First-principles data

[PBE+D3(BJ)] ordered In0.5Ga0.5Se (P63mc, #186) (remark: without LO-TO splitting): highest-frequency Γ mode without LO–TO splitting = 270 cm⁻¹
[EAM (force field)] Ti2W3 (C2/m, #12) (remark: without LO-TO splitting): highest-frequency Γ mode without LO–TO splitting = 294 cm⁻¹
[SevenNet-0 (machine-learned potential)] C2SiTi (P63mc, #186) (remark: without LO-TO splitting): highest-frequency Γ mode without LO–TO splitting = 742 cm⁻¹
[SevenNet-l3i5+D3(BJ) (machine-learned potential)] Ag2Cl5Na3 (C2/m, #12) (remark: without LO-TO splitting): highest-frequency Γ mode without LO–TO splitting = 199 cm⁻¹
[DFT (PBEsol)] AgAuPt2 (C2/m, #12) (remark: without LO-TO splitting): highest-frequency Γ mode without LO–TO splitting = 197 cm⁻¹
[EAM (force field)] AuCu4Al5 (Cm) (remark: doubtful: it relaxed to a cell whose proportions differ from the given one's by over 8%; without LO-TO splitting): highest-frequency Γ mode without LO–TO splitting = 315 cm⁻¹
[WC] Li4N2Sr (I41/amd, #141) (remark: without LO-TO splitting): highest-frequency Γ mode without LO–TO splitting = 748 cm⁻¹
[DFT (PBE)] ordered PbS0.8Te0.2 (R-3m, #166) (remark: without LO-TO splitting): highest-frequency Γ mode without LO–TO splitting = 220 cm⁻¹
[MACE-MPA-0 (machine-learned potential)] Si6Ta2Ti (C222, #21) (remark: without LO-TO splitting): highest-frequency Γ mode without LO–TO splitting = 409 cm⁻¹
[PET-OMat-S (machine-learned potential)] As2BaCuNi (I-4m2, #119) (remark: without LO-TO splitting): highest-frequency Γ mode without LO–TO splitting = 214 cm⁻¹
[DFT (PBE)] MoN2Ti (P-6m2, #187) (remark: without LO-TO splitting): highest-frequency Γ mode without LO–TO splitting = 576 cm⁻¹
[SevenNet-l3i5 (machine-learned potential)] ordered PtGe0.5Si0.5 (Pmn21, #31) (remark: without LO-TO splitting): highest-frequency Γ mode without LO–TO splitting = 363 cm⁻¹
[SevenNet-0 (machine-learned potential)] CN2Ti3 (P-3m1, #164) (remark: without LO-TO splitting): highest-frequency Γ mode without LO–TO splitting = 628 cm⁻¹
[MACE-MPA-0 (machine-learned potential)] C3Nb2Ta2 (R3m, #160) (remark: without LO-TO splitting): highest-frequency Γ mode without LO–TO splitting = 680 cm⁻¹
[DFT (PBE)] Ti2PBr (P-6m2) (remark: without LO-TO splitting): highest-frequency Γ mode without LO–TO splitting = 371 cm⁻¹
[MACE-MPA-0 (machine-learned potential)] Al2CoCu (P4/mmm, #123) (remark: without LO-TO splitting): highest-frequency Γ mode without LO–TO splitting = 346 cm⁻¹
[PET-MAD-S 1.6 (machine-learned potential)] Sc2InAlN4 (C2/m) (remark: without LO-TO splitting): highest-frequency Γ mode without LO–TO splitting = 689 cm⁻¹
[DFT (PBEsol)] BInNSb (P3m1, #156) (remark: without LO-TO splitting): highest-frequency Γ mode without LO–TO splitting = 852 cm⁻¹
[PET-OMat-S (machine-learned potential)] Au2Cu5 (C2/m) (remark: without LO-TO splitting): highest-frequency Γ mode without LO–TO splitting = 218 cm⁻¹
[EAM (force field)] Ag2Al5 (R-3m, #166) (remark: without LO-TO splitting): highest-frequency Γ mode without LO–TO splitting = 296 cm⁻¹
[PET-OMAD-S+D3(BJ) (machine-learned potential)] BiSbSe2Te (C2/m, #12) (remark: without LO-TO splitting): highest-frequency Γ mode without LO–TO splitting = 178 cm⁻¹ [experiment: BiSbSe2Te (alloy, R-3m): highest zone-centre phonon = 186.6 cm⁻¹ (5 K, Raman)]
[DFT (PBEsol)] ordered Ta0.5Nb0.5C (P4/mmm, #123) (remark: without LO-TO splitting): highest-frequency Γ mode without LO–TO splitting = 623 cm⁻¹
[PET-OMAD-S (machine-learned potential)] ordered Hf1.5Ti0.5CN (P4mm, #99) (remark: without LO-TO splitting): highest-frequency Γ mode without LO–TO splitting = 633 cm⁻¹
[DFT (PBEsol)] GaO3Sc (C2/m, #12) (remark: without LO-TO splitting): highest-frequency Γ mode without LO–TO splitting = 721 cm⁻¹